Simulation summary

## orthorhombic AlMnF5 (Cmcm, no. 63)
RS-DDH results
calculated max. energy gap near EF: 8.660 eV
calculated energy of the lowest unoccupied state relative to the highest occupied state: 8.660 eV
largest single-site spin moment (m_max): 4.681 Bohr magnetons
expt.: AlMnF5 (phase not stated): ordered moment = 4.05 μB (for Mn, 1.2 K)

## Ruddlesden-Popper Sr2TiO4 (I4/mmm), Bi substituting for Sr, 1 in 10
HSE06 results
remark: doubtful: the k-mesh, or the interpolation on it, may be too coarse
calculated max. energy gap near EF: 3.095 eV
total magnetization of the cell: 0.500 Bohr magnetons
largest single-site spin moment (m_max): 0.181 Bohr magnetons
expt.: undoped Sr2TiO4 (I4/mmm): band gap = 3.52 eV (powder, 295 K, diffuse reflectance)

## TiSn4S2Se8 (P3m1), neutral S-on-Se antisite (site 4 of 8), 45-atom cell
r2SCAN+rVV10 results
calculated max. energy gap near EF: 0.328 eV
calculated energy of the lowest unoccupied state relative to the highest occupied state: 0.328 eV

## monoclinic Ga2In4P5As (Pm, no. 6)
HSE06 results
calculated max. energy gap near EF: 1.312 eV
calculated energy of the lowest unoccupied state relative to the highest occupied state: 1.312 eV

## tetragonal Ag2BeSiTe4 (I-4, no. 82)
HSEsol results
calculated max. energy gap near EF: 1.650 eV
calculated energy of the lowest unoccupied state relative to the highest occupied state: 1.650 eV

## zinc-blende ZnSe (F-43m, no. 216), Ni-for-Zn substitution, 25% Ni
r2SCAN results
calculated max. energy gap near EF: 0.852 eV
calculated energy of the lowest unoccupied state relative to the highest occupied state: 0.000 eV
expt.: undoped ZnSe (F-43m): band gap = 2.7 eV (bulk)

## monoclinic ordered Hg0.6Zn0.4Se (Cm, no. 8), Li-for-Hg substitution (site 2 of 3), 1 in 9
HSE06 results
calculated max. energy gap near EF: 0.927 eV
calculated energy of the lowest unoccupied state relative to the highest occupied state: 0.000 eV

## Pd3NiS4 (P42/m), neutral Ni vacancy, 32-atom cell
HSE06 results
calculated max. energy gap near EF: 0.399 eV
calculated energy of the lowest unoccupied state relative to the highest occupied state: 0.000 eV
largest single-site spin moment (m_max): 0.000 Bohr magnetons